Computed values

Calculations on rhombohedral As5BIn4 [R3m] with DFT-HSE06 (remark: doubtful: it includes the strain energy of another functional's geometry) yield a formation energy of -0.07 eV/atom.
Calculations on orthorhombic Ga2InNi3Ti3 [Amm2] with DFT-HSE06 yield a formation energy of -0.48 eV/atom.
With DFT-PBEsol, we obtain for wurtsalt N2ZnZr (P = 10 GPa) (remark: without LO-TO splitting) a highest zone-center phonon frequency of 726 cm-1.
With MEAM (force field), we obtain for NTi (+2.4% (111) biaxial strain) a volume of 9.8 Å³/atom. As measured, unstrained NTi (Fm-3m) has a volume of 9.49 Å³/atom (diffraction).